formula	space group	case	theory	remark	calculated energy band gap [eV]	experimental value
ordered Mg₂In₂.₅Ga₀.₅	-	film, in (001) orientation,, slab thickness of about 14 Å, indexed in the ordered cell, In atoms nearest the surface replaced with Al	HISS	-	0.00	-
Mg3Zn5O8	Pm	-	r2SCAN	-	1.80	-
ScTiIrNi	F-43m	(110) surface, 8.8 Å film	HSE06	-	0.00	-
orthorhombic Pt-Cu compound PtCu	#26	(110) facet, 7.9 Å thick film	r2SCAN	-	0.00	-
ε-InSe	-	2D sheet, number of layers: 3	HSE06@PBE	-	1.46	InSe (P-6m2): optical gap = 1.9 eV (film, 2 layers, 300 K, photoluminescence)
tetragonal CuHg₂AlSe₄ (copper mercury aluminum selenide)	#82	-	HSE06	-	0.87	-
Cs₂Ga₂As₂O	-	film, in (110) orientation,, slab thickness of about 8 Å, indexed in the ordered cell, Cs atoms nearest the surface replaced with Rb	PBEsol	-	1.17	-
orthorhombic ordered In₀.₆Al₀.₄Sb	#44	(100) facet, 6.8 Å thick film	HSEsol	-	0.64	-
orthorhombic CaCoO₂ (calcium cobalt oxide)	#65	-	HSE06	-	2.75	-
tetragonal Ru-Fe-Ir compound Ru₄FeIr₄	#139	(101) facet, 13.6 Å thick film	PBEsol	-	0.00	-
TaMoS4	Pmma	-	HISS+SOC	-	0.00	-
trigonal SrRuNiO₆ (strontium ruthenium nickel oxide)	#149	(11-20) facet, 7.5 Å thick film	HSE06	doubtful	0.97	-
UPdSn	P63/mmc	-	PBEsol+SOC	-	0.00	band gap = 0 eV (CaIn2 type, a metal, no gap)
monoclinic V-Mo compound VMo₄	#12	(001) facet, 8.0 Å thick film	HSE03	-	0.00	-
monoclinic TaMo₃Se₈ (tantalum molybdenum selenide)	#6	-	r2SCAN	-	0.00	-
trigonal BaAlP₂O₈	#164	-	HISS+SOC	-	0.00	-